r²SCAN+rVV10 run on Pb6Bi3Nb5Se19 in Amm2 finished: volume = 25.1 Å³ per atom
r²SCAN run on NbWB in Fmmm, (011) slab finished: surface energy = 3.29 J/m²
r²SCAN+U+rVV10 run on Cu3PdSi4O12 in Pmma finished: density = 4.33 g/cm³, energy above competing phases = 87 meV/atom
r²SCAN+rVV10 run on Cu2MgI4 in P-3m1 finished: density = 5.28 g/cm³, energy above competing phases = 9 meV/atom, cohesive energy = 2.90 eV/atom
r²SCAN run on NaLi2Hg2Zn7In3S15 in Cm finished: magnetic moment = 0.00 μB per atom
r²SCAN run on ScTaRe3Al in P63mc finished: shear modulus = 107 GPa, Young's modulus = 278 GPa
r²SCAN run on KTi2As2O in I4/mcm finished: volume = 20.4 Å³ per atom
r²SCAN+rVV10 run on Sn2Se3 in Pnma finished: shear modulus = 15 GPa, Young's modulus = 39 GPa
r²SCANh run on Mg16TcAs7N24 in Pm finished: magnetic moment = 0.00 μB per atom
r²SCAN run on LiBeSnPN4 in Pc finished: bulk modulus = 164 GPa
r²SCAN run on Tl4Ru6O19 in R3 finished: density = 7.37 g/cm³, energy above competing phases = 90 meV/atom, cohesive energy = 4.40 eV/atom, states at Fermi level = 0.19 per eV per atom
GGA-PBEsol run on AcAl4 in I4/mmm, elements: metals finished: energy of the cheapest swap of two unlike atoms = 3.07 eV
r²SCAN+U+rVV10 run on Ni3Mo4O15 in Cc finished: formation energy = -1.72 eV per atom
r²SCAN+U run on RhTi23O48 in Cm finished: volume = 12.0 Å³ per atom
r²SCAN run on BaScHfAsSe3 in Pnma finished: formation energy = -1.79 eV per atom
r²SCAN+rVV10 run on AgMg2ZnGaTe5 in C2221 finished: bulk modulus = 45 GPa
r²SCAN+rVV10 run on LiMgB3C3 in P6322 finished: shear modulus = 129 GPa, Young's modulus = 308 GPa
GGA-PBEsol run on BaZnO2 in P3121 finished: volume = 16.4 Å³ per atom; vs experimental value: volume 17.00 Å³/atom (diffraction)
r²SCAN run on Tm3Rh4Ge13 in Pm-3n, (110) slab finished: work function = 4.17 eV
r²SCAN run on RbK3PO3N in P213 finished: formation energy = -1.63 eV per atom
HSE run on Ca2TaO4F in Pnma finished: volume = 14.8 Å³ per atom
r²SCAN run on Ca4Y2GeSe5 in C2/m finished: bulk modulus = 55 GPa
r²SCAN with spin-orbit coupling run on HgZnSi2As4 in I-4 finished: overall share of the valence edge's spins on one axis in r2SCAN = 50 %, spin splitting at the conduction edge in r2SCAN = 0.000 meV, linear coefficient of the conduction edge's spin splitting in r2SCAN = 0.07 eV Å, share of Rashba's pattern in the conduction edge's spins in r2SCAN = 0.00 %, share of the conduction edge's spins on one axis in r2SCAN = 50 %, overall share of the conduction edge's spins on one axis in r2SCAN = 50 %
HSE run on LiAgZn2Si2O6(OH)2 in P1 finished: calculated least direct gap = 3.86 eV
r²SCAN run on La3AsS3 in R3c finished: magnetic moment = 0.00 μB per atom
r²SCAN run on GaV2O4 in I41/amd finished: volume = 10.4 Å³ per atom
r²SCAN run on Gd2Pd2O7 in P21, (001) slab finished: surface energy = 0.99 J/m²
r²SCAN run on KSc4B6O2 in P-3m1 finished: calculated band gap = 0.00 eV
the study of a defect (r²SCAN+rVV10, against HSE06's band edges) run on TeSe in P1, Sb_Te defect finished: defect's formation energy in mid-gap, under the growth that favours it = 0.57 eV
r²SCAN+rVV10 run on Cs6ZnSb2Te in R-3m, (0001) surface finished: semilocal ionisation energy = 2.36 eV, semilocal electron affinity = 1.12 eV
r²SCAN run on KHf2N3 in P-3m1 finished: magnetic moment = 0.00 μB per atom
r²SCAN run on Ni13Al2Te5 in I4/m (remark: the magnetic order is undecided) finished: magnetic moment = 0.00 μB per atom